r²SCAN+rVV10 predicts that RuFeP4 (P2/m) (+2% biaxial strain in the (001) plane, other dimensions held) (remark: doubtful) has a hole effective mass (harmonic mean over directions) of 0.703 m_0.

HISS predicts that FeCo3Ni3 (Cm, #8) has a theoretical E_gap of 0.00 eV.

HSEsol gives Ti2RuNi2Si5 (I4mm, #107) (I4mm ordering, 56% unlike pairs) a theoretical E_gap of 0.00 eV.

N12 predicts that NiAs-type TiTe (P63/mmc) (at 3 GPa) has an electronic DOS in a window of about ±0.2 eV centered on the Fermi energy of 0.514 states/eV per atom and an average band velocity magnitude at E_F of 2.276 10⁵ m/s.

DSH predicts that ordered Mg0.5Hg0.5Se (C2/c, #15) has a theoretical lowest direct band-gap energy E_dir of 2.357 eV.

PBEsol+D3 predicts that Si3Ge5O16 (P1) (at 3 GPa) (remark: doubtful) has a hole effective mass (harmonic mean over directions) of 3.711 m_0.

PET-OMAD-S+D3(BJ) (machine-learned potential) gives C3H12BN (R3m) a volume of 7.4 A^3/atom. In experiments on C3H12BN (R3m), the volume is 8.25 Å³/atom (150 K, diffraction).

HSE06 predicts that PdIn2Br4Cl2 (I4/mmm, #139) has a ΔE_f of -0.59 eV atom⁻¹.